Computed values

A neutral Te vacancy (site 2 of 2) in InTe [P-6m2] (32-atom cell, Te-rich) was studied in SevenNet-0+D3(BJ) (machine-learned potential), where its ΔE_f equals 1.7 eV.
The (010) surface of GeSi2N4 [P21/m] (4.4 Å film) was studied in DFT (PBEsol), where its theoretical minimum direct band gap equals 0.785 eV.
Within DFT (PBEsol), monoclinic Co-Ir-Ag-Cu compound Co2Ir7Ag2Cu [Pm] is found to have a density of electronic states g(E) within roughly 0.4 eV on either side of the Fermi level of 1.029 states/eV per atom, an electron spin polarization in an energy window around E_F of -0.18 %, a highest spin moment of any atom of 1.557 μ_B and a formation energy referenced to the Pm phases of Co9Ag2Cu and Ir9Ag2Cu of -12.78 meV per atom.
In experiments on Fe (Fm-3m), the volume is 11.58 Å³/atom (diffraction). Within DFT (PBE), fcc Fe [Fm-3m] (remark: not the ground state) is found to have a volume of 11 A^3/atom.
Within DFT (PBE), orthorhombic ordered Mg0.5Zn0.5O(100) [Pmn21] (5.0 Å thin film) is found to have an electron affinity of 3.5 eV.
Within PBE+D3(BJ), monoclinic HfSnPt2S8 (hafnium tin platinum sulfide) [C2/m] (remark: doubtful) is found to have an average electron effective mass of 0.39 m₀.
Within DFT (PBEsol), a (0001) slab of Sb (t ≈ 15 Å, outermost Sb atoms replaced with Sn) is found to have an E_vac − E_F of 4.6 eV.
The (110) surface of VPtNi [Imm2] (6.5 Å film) was studied in PET-OMat-S (machine-learned potential), where its surface energy equals 2.1 J/m².
TiTaAl2 [P2/m] was studied in DFT (r2SCAN), where its density of electronic states g(E) within roughly 0.4 eV on either side of the Fermi level equals 0.802 states/eV per atom.
A (110)-oriented surface of tetragonal CrTaO4 (chromium tantalum oxide) [I41md] (9.3 Å thin film) was studied in DFT (PBEsol), where its highest spin moment of any atom equals 2.270 μ_B.
trigonal As1 Ga3 P2(11-20) [P3m1] (7.9 Å thin film) was studied in rSCAN, where its electron affinity equals 4.1 eV.
Within DFT (PBEsol), the (100) surface of D022 VAl3 [I4/mmm] (9.4 Å film) is found to have a density of electronic states g(E) within roughly 0.2 eV on either side of the Fermi level of 0.639 states/eV per atom.
Within DFT (PBE), the (010) surface of SrZn2Si2 [Imm2] (4.4 Å film) is found to have a mean nearest-neighbour distance of 2.623 Å, a vertical distance between the film's topmost and bottommost nuclei of 2.737 Å and a shortest interatomic distance of 2.385 Å.
Within PBE+D3(BJ), a 2D sheet of trigonal S1 Se1 W1 [P-3m1] (3-layer) is found to have a cleavage energy E_cl of 0.6 J/m².
A neutral missing Mo atom (VMo) in orthorhombic Nb3MoN4 (niobium molybdenum nitride) [Pmm2] (32 atoms/cell) was studied in SCAN, where its density of electronic states g(E) within roughly 0.4 eV on either side of the Fermi level equals 0.191 states/eV per atom.
Ge incorporated on the Al sublattice (GeAl) in trigonal Al1 B1 N2 [P3m1] (on 1 of 9 sublattice sites) was studied in DFT (r2SCAN) (remark: doubtful: it includes the strain energy of another functional's geometry), where its substitutional energy equals 5.8 eV.
Within HSE06+D3(BJ), a sheet of Sn2GeTe5Se is found to have a theoretical band-gap energy of 0.0 eV.
Within DFT (PBE), orthorhombic ordered TaW0.5Mo1.5 [Amm2] is found to have a formation energy from the elements of -0.1 eV/atom.
Within SevenNet-0 (machine-learned potential), trigonal LaLuY2O6 (lanthanum lutetium yttrium oxide) [P3m1] is found to have a formation energy from the elements of -3.5 eV/atom.
Neutral Li at an interstitial site (Li_i) in benitoite-type BaTiSi3O9 (28 atoms/cell) was studied in PBEsol+U, where its total magnetization of the cell equals 1 μ_B and its highest spin moment of any atom equals 0.898 μ_B.
monoclinic ordered In0.2Ga0.4Al0.4Sb0.2As0.8 [Cm] was studied in SevenNet-l3i5 (machine-learned potential), where its volume equals 26 A^3/atom.
Within DFT (PBEsol), trigonal Ni-Ag-In compound NiAgIn3(11-20) [P3m1] (4.6 Å thin film) is found to have a density of electronic states g(E) within roughly 0.2 eV on either side of the Fermi level of 0.587 states/eV per atom.
H incorporated on the O sublattice (HO) in α-PbO2-type GeO2 (on 1 of 16 sublattice sites) was studied in DFT (r2SCAN), where its unit-cell parameter a equals 4.362 Å, its unit cell dimension b equals 5.389 Å, its cell length c equals 4.794 Å, its ⟨d_NN⟩ (dopant site, 3-fold coordination) equals 1.996 Å and its per-atom volume change ΔV/V_0 equals 2.379 %.
A (100)-oriented surface of orthorhombic TiPtSi2 (titanium platinum silicide) [Pmn21] (4.0 Å thin film) was studied in DFT (PBE), where its surface energy equals 1.1 J/m².
PbGeCTe [R3m] was studied in rev-vdW-DF2, where its volume equals 22 A^3/atom.
Within DFT (PBEsol), a (11-20)-oriented surface of hexagonal AgCuGa2O4 (silver copper gallium oxide) [P-6m2] (7.5 Å thin film) is found to have an electron affinity of 4.3 eV.
A (11-20)-oriented surface of trigonal NaCrS2 (sodium chromium sulfide) [P-3m1] (3.5 Å thin film) was studied in DFT (PBEsol), where its mean nearest-neighbour distance equals 2.384 Å, its vertical distance between the film's topmost and bottommost nuclei equals 2.236 Å and its shortest interatomic distance equals 2.257 Å.
Si incorporated on the Ga sublattice (SiGa) in cubic Ag-Ga compound Ag3Ga [Pm-3m] (on 1 of 8 sublattice sites) was studied in DFT (r2SCAN) (remark: doubtful), where its density of electronic states g(E) within roughly 0.4 eV on either side of the Fermi level equals 0.334 states/eV per atom.
Within PBE+D3(BJ), a neutral Se antisite on the Pt site (SePt) in CdI2-type PtSe2 ((0001) biaxial strain ε = -2%, 27-atom cell, Pt-rich limit) is found to have a ΔE_f of 2.2 eV.
A neutral missing S atom (VS) (site 1 of 3) in trigonal Mo1 S3 Te1 Ti1 [P3m1] (24 atoms/cell) was studied in PBE+D3(BJ) (remark: doubtful), where its total magnetization of the cell equals 0.001 μ_B.
In experiments on SnSSe (alloy, P-3m1), the band gap is 1.59 eV (nanostructure, diffuse reflectance). A 2D sheet of Janus SnSSe (2-layer) was studied in PBE0@PBE, where its theoretical band-gap energy equals 2.2 eV.
Within DFT (PBEsol), monoclinic ordered MgSi0.5Ge0.5O3 [Cm] is found to have a longitudinal acoustic velocity (polycrystalline average) of 7.686 km/s, a transverse wave speed c_T in a polycrystalline solid of 4.407 km/s and a Debye temperature (elastic) of 665.9 K.